formula  symmetry  system  method  remark  volume [Å³ per atom]  expt.
tetragonal AuIn2  I4/mcm  -  WC  -  22.1  AuIn2 (Fm-3m): volume 22.91 Å³/atom (diffraction)
WFe3  Pm-3m  -  r²SCAN  -  12.0  -
hexagonal NiSn  P63/mmc  -  HSE  -  16.9  volume 18.18 Å³/atom (diffraction)
Cd2Al2SiGeN6  P1  -  GGA-PBEsol  -  11.7  -
tetragonal CoPtSi4  P4/mmm  under 12 GPa  SevenNet-0 (machine-learned potential)  doubtful: it relaxed to a cell whose proportions differ from the given one's by over 8%  13.4  -
tetragonal BaCd2Ge2  I4/mmm  -  r²SCAN  -  25.2  volume 25.03 Å³/atom (298 K, diffraction)
trigonal Cd2SeTe  P3m1  -  LDA  -  29.8  -
tetragonal SrCu2P  I-4m2  -  r²SCAN  -  19.7  -